Calculated properties

Ba2LaTaO6 (R-3); r²SCAN; hole mass (harmonic mean over directions) 1.876 m_e
silicon-III, -1.5% uniaxial strain along [110]; HSE06; energy relative to the unstrained cell 2.241 meV/atom; uniaxial stress, positive in tension -2.699 GPa
SrMn2O8 (P-3m1, trigonal); HLE17; mean electron effective mass 2.29 electron masses
Fe3Mn2 (I4/mmm, tetragonal); r2SCAN+rVV10 (remark: doubtful: it includes the strain energy of another functional's geometry); formation energy 0.22 eV per atom
GaB2P3 (Imm2, orthorhombic); PET-MAD-S 1.6 (machine-learned potential); formation energy -0.36 eV per atom
Gd3O (P6322, hexagonal); PBEsol; formation energy -1.44 eV per atom
NbMn2Te6 (C2/m, monoclinic), +0.8% biaxial strain in the (010) plane; HSE06; net magnetic moment 0.68 μB per atom
Al4P3Bi (I-42m, tetragonal); optB88-vdW; calculated smallest direct gap 1.102 eV
ordered MoIn0.5Ga0.5O4 (Imm2, orthorhombic); MS-B86bl; density of states within about 0.4 eV of the Fermi level 0.254 states/eV per atom; spin polarisation near the Fermi level 72.30 %; largest spin moment on one atom 1.219 μB
Ca3IrO6 (Fm-3m); PBEsol; density of states within about 0.2 eV of the Fermi level 0.564 states/eV per atom; spin polarisation near the Fermi level 4.12 %; largest spin moment on one atom 0.674 μB
Cu2SiSe3 (Cmc21, orthorhombic); MVS; hole mass (harmonic mean over directions) 0.724 m_e
Pd2GeSe6 (C2/m, monoclinic); LDA; calculated band gap 0.00 eV
Pb2CdS3 (I4/mmm, tetragonal), +0.5% biaxial strain in the (110) plane; HSE06; calculated smallest direct gap 1.554 eV; energy relative to the unstrained cell 0.394 meV/atom; mean in-plane stress, positive in tension 0.513 GPa
ordered Mg0.4Cd0.6Se (I-4m2, tetragonal); BLYP; calculated band gap 1.18 eV
TaTiV5Pd (Immm, orthorhombic); PET-OMat-S (machine-learned potential); volume 14.6 Å³ per atom
SrSn3Ti4O12 (Amm2), -1.5% uniaxial strain along [010]; r²SCAN; energy relative to the unstrained cell 1.207 meV/atom; uniaxial stress, positive in tension -1.970 GPa
Ga3Se3S (R-3m, rhombohedral); PBEsol; elastic constant C33 113.3 GPa; elastic constant C44 18.37 GPa; Poisson's ratio (Hill average) 0.364; longitudinal speed of sound in a polycrystal 4.186 km/s; transverse speed of sound in a polycrystal 1.933 km/s; elastic Debye temperature 233.6 K
Ti3Ru (Fm-3m, cubic), at 5 GPa; r²SCAN; volume 15.3 Å³ per atom
RuCu2Al3 (P-3m1, trigonal); PBEsol; calculated band gap 0.00 eV
orpiment (arsenic trisulfide); r2SCAN+D3(BJ); shortest distance from S to its first shell of neighbours 2.250 Å; longest distance from S to its first shell of neighbours 2.295 Å
CdZn3O4 (R-3m), -2% biaxial strain in the (0001) plane; HSE06; calculated band gap 1.96 eV [measured: CdZn3O4 (alloy, P63mc): band gap = 2.46 eV (film, near-band-edge luminescence)]
In3NbO7 (C2221, orthorhombic); HSE06; calculated band gap 2.71 eV
K3MnSi2O7 (P-1, triclinic); PBE+U; formation energy -2.60 eV per atom
Li14P2N6O3 (P-3, trigonal), -1.2% biaxial strain in the (0001) plane; HSE06@PBE; calculated smallest direct gap 5.322 eV
LiSc2Ni (P4/mmm, tetragonal); AM05 (remark: doubtful: it includes the strain energy of another functional's geometry); formation energy -0.15 eV per atom
Mo4Fe (I4/m); r²SCAN; density of states within about 0.2 eV of the Fermi level 0.655 states/eV per atom; spin polarisation near the Fermi level 18.62 %; largest spin moment on one atom 2.775 μB
ordered Ge0.25Si0.75 (P-4m2, tetragonal); MN15; calculated band gap 2.20 eV
ZrNb2MoS8 (Imm2, orthorhombic); GAM; calculated band gap 0.00 eV
MnCoF6 (R-3, rhombohedral); r2SCAN+rVV10; volume 11.1 Å³ per atom
carbon disulfide (Pnma, orthorhombic), at 1.5 GPa; HSE06+D3(BJ); volume 22.3 Å³ per atom
In5PSb4 (R3m); PBEsol; density of states within about 0.2 eV of the Fermi level 0.047 states/eV per atom
Ir2Co3PtAl2 (Pmmm, orthorhombic), -1% biaxial strain in the (001) plane; PBEsol; volume 12.6 Å³ per atom